First-principles data

CsGaS3 (space group #14), neutral Ga interstitial (Ga_{i}), simulation box of 40 atoms | r2SCAN meta-GGA | calculated maximum bandgap in the neighbourhood of the Fermi energy 1.352 eV | calculated E_gap (HOMO-LUMO) 0.608 eV; vs experiment: CsGaS3 (P21/c): optical gap 2.78 eV (at an unstated temperature, by diffuse reflectance spectroscopy, on a powder)
In4S3Se3 (space group #8), Br-on-Se substitution (Br_{Se}) (site 2 of 3), 1/9 substitution | HSE06 hybrid DFT | calculated maximum bandgap in the neighbourhood of the Fermi energy 1.610 eV | calculated E_gap (HOMO-LUMO) 0.000 eV
KCdCO3F (space group #188), neutral O-site vacancy (V_{O}), simulation box of 42 atoms | HSE06 hybrid DFT | calculated maximum bandgap in the neighbourhood of the Fermi energy 3.846 eV | calculated E_gap (HOMO-LUMO) 3.846 eV; vs experiment: undoped KCdCO3F (P-6m2): optical gap 5.46 eV (powder, UV-vis diffuse reflectance)
Y3Sc2InN6 (space group #10), neutral Sc on the Y site (Sc_{Y}) (site 2 of 2), simulation box of 24 atoms | GW (G0W0 from PBE) | calculated maximum bandgap in the neighbourhood of the Fermi energy 1.173 eV | calculated E_gap (HOMO-LUMO) 1.173 eV
theta-Al2O3 (space group #12) | HSE06 hybrid DFT | calculated maximum bandgap in the neighbourhood of the Fermi energy 6.493 eV | calculated E_gap (HOMO-LUMO) 6.493 eV; vs experiment: band gap 7.4 eV (θ)
Rb5AuO2Po (space group #123), neutral O-site vacancy (V_{O}), simulation box of 36 atoms | HSE06 hybrid DFT (remark: doubtful) | calculated maximum bandgap in the neighbourhood of the Fermi energy 1.223 eV | calculated E_gap (HOMO-LUMO) 1.223 eV
Mg2Pb3S3Se2 (space group #8) | HSE06 hybrid DFT | calculated maximum bandgap in the neighbourhood of the Fermi energy 1.029 eV | calculated E_gap (HOMO-LUMO) 1.029 eV
BaSrBiSbO6 (space group #146), Ge-on-Bi substitution (Ge_{Bi}), 1/4 substitution | HSE06 hybrid DFT (remark: doubtful: a hybrid seldom loses a moment, so this one has probably kept a false state from its start) | calculated maximum bandgap in the neighbourhood of the Fermi energy 1.440 eV | calculated E_gap (HOMO-LUMO) 0.000 eV | net spin magnetisation per cell 0.000 μ_B | maximum atom-resolved spin moment 0.000 μ_B
BaAg2Te2 (space group #62), S-on-Te substitution (S_{Te}) (site 2 of 2), 1/16 substitution | sX-LDA | calculated maximum bandgap in the neighbourhood of the Fermi energy 1.218 eV | calculated E_gap (HOMO-LUMO) 1.218 eV
Ba4N2HBr (space group #166), neutral Ba-site vacancy (V_{Ba}) (3-fold site), simulation box of 32 atoms | r2SCAN+D3(BJ)-ATM | calculated maximum bandgap in the neighbourhood of the Fermi energy 1.028 eV | calculated E_gap (HOMO-LUMO) 0.220 eV
Sn4PtS10 (space group #164) | HSE06+D3(BJ) | calculated maximum bandgap in the neighbourhood of the Fermi energy 1.581 eV | calculated E_gap (HOMO-LUMO) 1.581 eV
In2Al5P2As5 (space group #8), neutral As-site vacancy (V_{As}) (site 4 of 5), simulation box of 42 atoms | DFT (PBEsol) (remark: doubtful) | calculated maximum bandgap in the neighbourhood of the Fermi energy 0.334 eV